Calculated properties

Task: estimate the r2SCAN result for orthorhombic CaTiO3 (Pnma).
Answer: K_0 191 GPa
Experiment gives it a bulk modulus of 181 GPa (orthorhombic perovskite, 300 K, high-pressure XRD equation of state).

Q: What does PBEsol give for CaNiIn4 (Cmcm, orthorhombic)?
A: The K_0 is 63 GPa.

Task: estimate the r2SCAN result for Sc2PdCu2 (I4/mmm, tetragonal).
Answer: K_0 116 GPa

Q: What does r2SCAN give for L12 ScIr3 (Pm-3m, cubic)?
A: The K_0 is 265 GPa.